Task: estimate the HSE result for Pt2Nb (I4/mmm).
Answer: bulk elastic modulus 263 GPa

Q: What does HSE give for PtCoNi2Ge2 (P4mm)?
A: The calculated bandgap is 0.00 eV.

Task: estimate the EV93 result for ordered In0.25Ga0.25Al0.5Sb (P-4m2).
Answer: harmonic average of the effective mass of holes over crystal directions 0.134 m₀

Task: estimate the GGA-PBEsol result for ordered ZrCuGe0.5Si0.5P (P-4m2).
Answer: wavenumber of the lowest-lying optical phonon at the Brillouin zone centre (negative if imaginary) 104.8 cm-1, phonon-limited basal-plane resistivity at 300 K 12.50 μΩ-cm, phonon contribution to the c-axis resistivity at 300 K 34.33 μΩ-cm, λ 0.129 and electronic MFP λ_e (T = 300 K) 23.74 nm

In the lab, P (P-1) at ambient pressure shows a volume of 26.47 Å³/atom (158 K, diffraction).
Task: estimate the r2SCAN+D3(BJ)-ATM result for white P (P-1) (at 1 GPa).
Answer: cell volume per atom 24.1 A^3/atom

Task: estimate the HSE result for Ag2MgSiSe4 (I-42m) (-1.5% [001] uniaxial strain).
Answer: cell volume per atom 25.3 A^3/atom

Measurements on Mg (P63/mmc) find a bulk modulus of 35.3 GPa (hexagonal, single crystal, 300 K, derived from measured stiffnesses, Voigt and Reuss averages equal, single-crystal elastic constants).
Q: What does PET-OMAD-S (machine-learned potential) give for hcp Mg (P63/mmc)?
A: The bulk elastic modulus is 35 GPa.

Q: What does r²SCAN give for β-YAl3 (R-3m)?
A: The density of states within about 0.4 eV of the Fermi energy is 0.319 states/eV per atom.

Task: estimate the SevenNet-l3i5 (machine-learned potential) result for Pt2Mo3Ta3 (R32).
Answer: wavenumber of the lowest-lying optical phonon at the Brillouin zone centre (negative if imaginary) 75.54 cm-1

Task: estimate the r²SCAN result for Nb2AuC (R-3m) (+1% biaxial strain in the (10-10) plane).
Answer: relative change in the (10-10) interplanar spacing -0.841 %

Task: estimate the GGA-PBEsol result for Mg2ZnCd3Se3Te3 (Cm).
Answer: harmonic average of the effective mass of holes over crystal directions 0.217 m₀, shear modulus (VRH average) 15.33 GPa, modulus of elasticity (Hill average) 41.22 GPa, highest Gamma-point phonon wavenumber of the calculated cell 238.2 cm-1, ΔH_mix relative to MgCdSeTe (R3m) and ZnCdSeTe (R3m) -0.266 meV/atom and Poisson's ratio (Voigt–Reuss–Hill average) 0.345

Q: What does r2SCAN+D4 give for Ag2AlGaS4 (I-4)?
A: The conduction-band effective mass is 0.22 m₀.

Q: What does PBE0 give for chalcopyrite CdGeP2 ((001) plane strained biaxially by +0.5%) (remark: without LO-TO splitting)?
A: The maximum zone-center phonon frequency (no LO-TO splitting) is 394 cm-1.

Task: estimate the HSE result for HgKF (P4/nmm) (remark: doubtful: it relaxed to a cell whose proportions differ from the given one's by over 8%).
Answer: calculated bandgap 1.90 eV

Task: estimate the GGA-PBEsol result for Ta2RuAl3 (P63/mmc) (remark: without LO-TO splitting).
Answer: maximum zone-center phonon frequency (no LO-TO splitting) 543 cm-1

Task: estimate the r2SCAN+rVV10 result for WO2Cl2 (Pmc21) ((100) plane strained biaxially by -3%) (remark: doubtful).
Answer: energy relative to the unstrained structure 25.06 meV/atom and average in-plane stress (tensile positive) -6.490 GPa

Q: What does r²SCAN give for Li3SiF7 (Cm) (remark: doubtful: it includes the strain energy of another functional's geometry)?
A: The ΔE_f is -3.27 eV/atom.

Task: estimate the MACE-MPA-0 (machine-learned potential) result for KSc2NbO6 (R3).
Answer: ΔE_f -3.06 eV/atom

Task: estimate the DFT-LDA result for ordered Mg0.75Zn0.25S0.25Te0.75 (R3m) (remark: doubtful: it includes the strain energy of another functional's geometry).
Answer: ΔE_f -0.83 eV/atom

Q: What does r²SCAN give for Lu3LaO6 (Pmn21)?
A: The one-third of the trace of the high-frequency dielectric tensor is 4.572 and the long-wavelength index of refraction (isotropic average) is 2.138.

Q: What does GGA-PBEsol give for Zn2CdSe3 (P3m1) (under 4.5 GPa)?
A: The calculated lowest direct band-gap energy E_dir is 0.891 eV.

Experiment gives Al0.2Ga0.8Sb (alloy, F-43m) a band gap of 0.94 eV (300 K, cast ingot, p-type 8.6e17 to 2.8e18 cm-3, optical).
Q: What does B3PW91 give for Ga4AlSb5 (Imm2) (+4.5% shear strain between [001] and [010])?
A: The calculated bandgap is 0.92 eV.

Q: What does r2SCAN+D3(BJ) give for SnSiP2 (Cm)?
A: The average distance from Si to its 4 nearest neighbors is 2.350 Å and the average distance from Sn to its 4 nearest neighbors is 2.547 Å.

Task: estimate the GW (G0W0 from r2SCAN) result for Pb6CdSe7 (I4/mmm) (+1% biaxial strain in the (110) plane).
Answer: calculated lowest direct band-gap energy E_dir 0.997 eV